Calculated properties

Task: estimate the r2SCAN+rVV10 result for the neutral H_i defect in ZrMgGe2O7 in C2 (periodic cell with 33 atoms).
Answer: net spin magnetic moment per cell 1 μ_B and highest spin moment of any atom 0.648 μ_B

Task: estimate the DFT (PBEsol) result for WCo4Al in P-3m1.
Answer: electronic DOS in a window of about ±0.4 eV centered on the Fermi energy 1.323 states/eV per atom, spin polarization P close to the Fermi level -5.22 %, VRH shear modulus G 101.7 GPa, Young's modulus (Voigt–Reuss–Hill average) 269.5 GPa, single-crystal elastic constant C11 437.7 GPa and single-crystal elastic constant C12 174.7 GPa

Task: estimate the DFT (r2SCAN) result for monoclinic wolframite NbScO4.
Answer: V/N 12 Å³ per atom

Q: What does hybrid DFT (HSE06) give for PdPtSb2 in P-3m1?
A: The theoretical VBM–CBM gap is 0.0 eV.

Task: estimate the HSE06+D3(BJ) result for a sheet of WSeTe in C2/m (4 layers).
Answer: theoretical VBM–CBM gap 0.0 eV

Q: What does DFT (PBEsol) give for BiPd6Zr in P4/mmm?
A: The electronic DOS in a window of about ±0.4 eV centered on the Fermi energy is 0.422 states/eV per atom.

Q: What does HISS give for the (11-20) surface of ordered Cd0.2Hg0.2Zn0.6Te in R3m (slab thickness = 4.4 Å)?
A: The IP is 6.1 eV.

Task: estimate the DFT (PBEsol) result for the P_O defect (site 3 of 4) in ordered Mg0.25Zn0.75O in Pmc21 (1 in every 16 substituted) (remark: doubtful).
Answer: theoretical widest gap in the density of states around E_F 0.263 eV
In experiments on Mg0.25Zn0.75O (alloy, P63mc), the band gap is 3.83 eV (film, optical absorption).

Task: estimate the DFT (LDA) result for a 2D form of ordered In0.5Ga0.5S0.5Te0.5 in R3m (1 ML).
Answer: electron effective mass 0.17 mₑ

Task: estimate the MS0 result for AgYBaSSe2 in Cmcm.
Answer: directionally averaged hole effective mass (harmonic mean) 0.505 mₑ

Q: What does DFT (r2SCAN) give for the (100) surface of CeNi2P2 in I4/mmm (3.9 Å film) (remark: doubtful: it includes the strain energy of another functional's geometry)?
A: The surface energy per unit area is 1.5 J m-2.

Task: estimate the r2SCAN+D3(BJ)-ATM result for N substituting for S (site 6 of 7) in MgZn7S7Se in P3m1 (1 in 21) (remark: doubtful).
Answer: net spin magnetic moment per cell 0.368 μ_B and highest spin moment of any atom 0.081 μ_B